Calculated properties

When TaS2 (P63/mmc) is measured, the work function is 5.6 eV. When a sheet of TaS2 (R-3m) (1 layer) is calculated with WC, the workfunction is 5.11 eV. When a (11$\bar{2}$0)-oriented C$_2$N$_2$Nb$_3$Ti surface (P$\bar{6}$m2, hexagonal) (t$_{film}$ = 7.6 Å) is calculated with PBE, the mean density of states in a window of roughly ±0.2 eV centred on E$_F$ is 0.706 states/eV per atom. When N$_2$ScY (P4/mmm, tetragonal) is calculated with MACE-MPA-0 (machine-learned potential), the atomic volume is 13.3 Å³ per atom. We ran MACE-MPA-0 (machine-learned potential) on Ag at the Cu position (Ag$_{\mathrm{Cu}}$) (site 2 of 2) in Al$_8$CdCu$_3$ (Cmmm, orthorhombic) (substitution level 1/6) and found that its substitution energy E$_{sub}$ is 0.51 eV. We ran AM05 on ordered Al$_{0.25}$Ga$_{0.75}$H$_3$ (R$\bar{3}$m, rhombohedral) and found that its formation energy per atom is 0.15 eV per atom. We ran LDA on ordered Mg$_{0.25}$Zn$_{0.75}$O (P3m1, trigonal) and found that its formation energy per atom is -2.04 eV per atom. When Ni (Fm-3m) is measured, the mean surface energy is 2.28 J/m² (crystal-vapor). When the (001) surface of Ni (Fm-3m) (10.4 Å film) is calculated with PBE (remark: doubtful: it includes the strain energy of another functional's geometry), the E$_{surf}$ is 2.24 J m⁻². We ran PBE+D3(BJ) on a neutral Nb vacancy in NbMoS4 (Pmma) (24-atom cell) and found that its mean density of states in a window of roughly ±0.4 eV centred on E$_F$ is 0.568 states/eV per atom. We ran SevenNet-0 (machine-learned potential) on Ga at the Ti position (Ga$_{\mathrm{Ti}}$) in ordered Hf$_{0.5}$Ti$_{0.5}$O$_2$ (P2$_1$2$_1$2, orthorhombic) (substitution level 1/4) and found that its substitution energy E$_{sub}$ is 5.24 eV. When the (11-20) surface of wurtzite CdS (P63mc) (8.4 Å film) is calculated with Stillinger-Weber (force field), the E$_{surf}$ is 0.92 J m⁻². When a neutral Ag vacancy in CsAgF3 (I4/mcm) (30-atom cell) is calculated with PBEsol, the mean density of states in a window of roughly ±0.4 eV centred on E$_F$ is 0.243 states/eV per atom. We ran LDA on the (100) surface of Si3CGe2 (I-4m2) (7.2 Å film) and found that its workfunction is 4.74 eV. We ran PBE on Ge at the In position (Ge$_{\mathrm{In}}$) in CuPt-ordered In$_{0.5}$Ga$_{0.5}$As (R3m, rhombohedral) (substitution level 1/7) and found that its lattice constant a is 4.213 angstrom, its lattice parameter c is 20.72 angstrom, its avg. dopant–NN distance (4 neighbors) is 2.521 angstrom and its relative variation of the volume per atom is -0.585 %. When ordered Ga$_{0.25}$Al$_{0.75}$As (P2/m, monoclinic) is calculated with WC, the mean density of states in a window of roughly ±0.4 eV centred on E$_F$ is 0.322 states/eV per atom. Experiment gives HgSe (F-43m) an ionisation energy of 5.8 eV (photoelectric threshold). When the (110) facet of tiemannite (HgSe) (t$_{film}$ = 6.6 Å) is calculated with PBE, the IP is 5.34 eV. We ran PBEsol on a (11$\bar{2}$0)-oriented Cs$_2$FH surface (R$\bar{3}$m, rhombohedral) (t$_{film}$ = 4.3 Å) and found that its z$_{max}$ − z$_{min}$ of the slab's atomic positions is 2.131 angstrom and its smallest interatomic separation is 2.719 angstrom. We ran HSE06@PBE on the (010) surface of In3AlP4 (Cm) (4.1 Å film) and found that its CBM depth below vacuum is 3.39 eV. We ran WC on a (001)-oriented rock-salt NZr surface (t$_{film}$ = 6.8 Å) (remark: doubtful: it includes the strain energy of another functional's geometry) and found that its E$_{surf}$ is 1.62 J m⁻². When a neutral C interstitial in MoZn7 (Fm-3m) (32-atom cell, Mo-rich) is calculated with optB86b-vdW (remark: doubtful: it includes the strain energy of another functional's geometry), the E$_{form}$ is 1.94 eV. When H4MnO2Cl2 (C2/m) is calculated with RPBE, the calculated bandgap energy is 2.30 eV. We ran LDA on a (101) surface slab of CuNi (slab thickness ca. 8 Å, Miller indices {111} in the underlying cubic lattice, Ag substitution at the outermost Cu positions) (remark: doubtful) and found that its mean density of states in a window of roughly ±0.2 eV centred on E$_F$ is 1.233 states/eV per atom. When a (11$\bar{2}$0)-oriented ordered Si$_{0.5}$Ge$_{0.25}$Sn$_{0.25}$ surface (P3m1, trigonal) (H-terminated 8.2 Å slab) is calculated with r2SCAN, the γ (relative to bulk and molecular H$_2$) is 0.187 J m⁻². Experimentally, MgO (Fm-3m) has an electron affinity of 1.2 eV. We ran PBEsol on a (10$\bar{1}$0)-oriented wurtzite MgO surface (P6$_3$mc, hexagonal) (t$_{film}$ = 11.4 Å) and found that its CBM depth below vacuum is 2.59 eV. When N at the O position (N$_{\mathrm{O}}$) (site 5 of 5) in Ba$_2$O$_6$SnTi (Pmm2, orthorhombic) (substitution level 1/24) is calculated with PBE, the lattice constant a is 4.114 angstrom, the b is 8.142 angstrom, the lattice parameter c is 4.168 angstrom, the mean distance between the dopant and the closest atom is 1.917 angstrom and the relative variation of the volume per atom is 0.144 %. When Zr at the La position (Zr$_{\mathrm{La}}$) in B1 AsLa (substitution level 1/27) is calculated with PET-MAD-S 1.6 (machine-learned potential), the substitution energy E$_{sub}$ is 1.36 eV. We ran PBEsol on a (010)-oriented Al$_3$NiPtTi surface (Amm2, orthorhombic) (t$_{film}$ = 7.8 Å) and found that its workfunction is 4.45 eV. When ordered Ge$_{0.5}$Sn$_{1.5}$SiN$_4$ (Pm, monoclinic) is calculated with MACE-MPA-0 (machine-learned potential), the compression modulus is 142 GPa. We ran PBE on GaO$_3$Y (C2/m, monoclinic) and found that its calculated minimum direct band gap is 3.089 eV. We ran PBE on In at the Ti position (In$_{\mathrm{Ti}}$) in N$_4$ScTi$_3$ (Pm$\bar{3}$m, cubic) (substitution level 1/12) and found that its lattice constant a is 4.345 angstrom, its avg. dopant–NN distance (6 neighbors) is 2.254 angstrom and its relative variation of the volume per atom is 2.385 %. When As substituting for Si (site 1 of 3) in Pt2Ni6GeSi3 (Pm) (1 in 6) is calculated with PBEsol, the substitution energy E$_{sub}$ is 1.55 eV. We ran LDA on In$_3$La (Pm$\bar{3}$m, cubic) and found that its mean density of states in a window of roughly ±0.2 eV centred on E$_F$ is 0.540 states/eV per atom and its mean Fermi velocity ⟨v$_F$⟩ is 4.795 10⁵ m/s. When a 2D sheet of Li$_2$O$_3$Te (C2/c, monoclinic) (2-layer-thick film) is calculated with HSE06@PBE, the calculated minimum direct band gap is 4.901 eV.